DFT results

compound & symmetry & functional & result & measured \\
\hline
SrMg2I6 & C2/m & r2SCAN shifted to the HSE06 gap + spin-orbit coupling & E_onset (direct absorption, α = 1/μm) 4.14 eV; theoretical E_onset − Eg 0.13 eV; E_onset (direct absorption, α = 10/μm) 4.97 eV; direct contribution to the absorption coefficient at 589 nm 0.00 per μm; photovoltaic efficiency limit of a 0.5 μm film from direct optical transitions 0.0 % & - \\
rhombohedral Zr2BiP & R3m & DFT-r2SCAN & average Bader charge of Zr 1.53 e; average Bader charge of Bi -1.12 e; average Bader charge of P -1.94 e & - \\
C2H3CuN4 & P21/c & r2SCAN+rVV10 & conduction-band effective mass 1.50 m_0 & - \\
orthorhombic Rb2F3 & Cmc21 & DFT-r2SCAN & NN F–F separation 2.02 Å; Rb–F nearest-neighbor distance 2.77 Å & - \\
ScCrNbO6 & P-31c & r2SCAN+U & mean Sc Bader volume 8.7 Å^3; mean Cr Bader volume 6.7 Å^3; mean Nb Bader volume 8.8 Å^3; mean O Bader volume 12.6 Å^3 & - \\
rhombohedral Mn3Nb(PO4)6 & R3 & r2SCAN+U & logarithmic volume derivative of the magnetic moment 0.24; bulk modulus (K) 65.9 GPa & - \\
monoclinic Y2TeO6 & P21/c & DFT-r2SCAN & atomic volume 13.9 Å^3/atom & Y2TeO6 (P212121): volume = 13.08 Å³/atom (293 K, diffraction) \\
triclinic C22H15Cl2O6P & P1 & r2SCAN+rVV10 shifted to the HSE06 gap & long-wavelength limit of the optical refractive index n∞ 1.76; electronic contribution to the dielectric constant 3.11; refractive index n (λ = 589 nm) 1.81; Δn (long-wavelength limit) 0.136; Δn(589 nm) 0.148; Vd 23 & - \\
tetragonal Ca4Mg3Al & P4/mmm & DFT-r2SCAN & Ca 3d projected DOS at the Fermi level (states/eV per Ca atom) 0.65; Al 3p projected DOS at the Fermi level (states/eV per Al atom) 0.57 & - \\
Eu3ZnNb2O9 & P-3m1 & DFT-r2SCAN & net magnetization 1.40 μB per atom & - \\
tetragonal LaMg2Sn2 & I4/mmm & DFT-r2SCAN & imaginary part of the interband dielectric function at 0.5 eV 36; imaginary part of the interband dielectric function at 0.75 eV 31; imaginary part of the interband dielectric function at 1 eV 22; imaginary part of the interband dielectric function at 1.25 eV 15; imaginary part of the interband dielectric function at 1.5 eV 18; imaginary part of the interband dielectric function at 2 eV 17 & - \\
tetragonal FeRuSi2 & P4/mmm & DFT-r2SCAN & mean Fe Bader volume 10.9 Å^3; mean Ru Bader volume 14.8 Å^3; mean Si Bader volume 9.8 Å^3 & - \\
tetragonal Y5GeTe4 & I4/m & r2SCAN+rVV10 & DOS(EF) (with SOC) 0.46 per eV per atom & - \\
triclinic C14H13NO2 & P-1 & r2SCAN+rVV10 & electron DOS mass mde 5.3 m_0; effective density of states for electrons at room temperature 3e+20 per cm³; gap to the next-higher conduction band 0.35 eV; effective mass of holes 5.6 m_0; density of states effective mass of holes 9.4 m_0; effective DOS Nv (T = 300 K) 7.2e+20 per cm³ & - \\
BaSrCaMgSi2O8 & P3m1 & DFT-r2SCAN & electric field gradient Vzz at Mg -0.152 ×10²¹ V/m²; asymmetry parameter of the electric field gradient at Mg 0.00; magnitude of the Mg quadrupole coupling constant 0.729 MHz; max. NQR freq. (Mg) 0.219 MHz & - \\
LaBN2 & P-1 & DFT-r2SCAN & C44 73.5 GPa; C55 68.8 GPa; C66 58.4 GPa; C14 5.1 GPa; C15 16.5 GPa; C16 27.2 GPa & - \\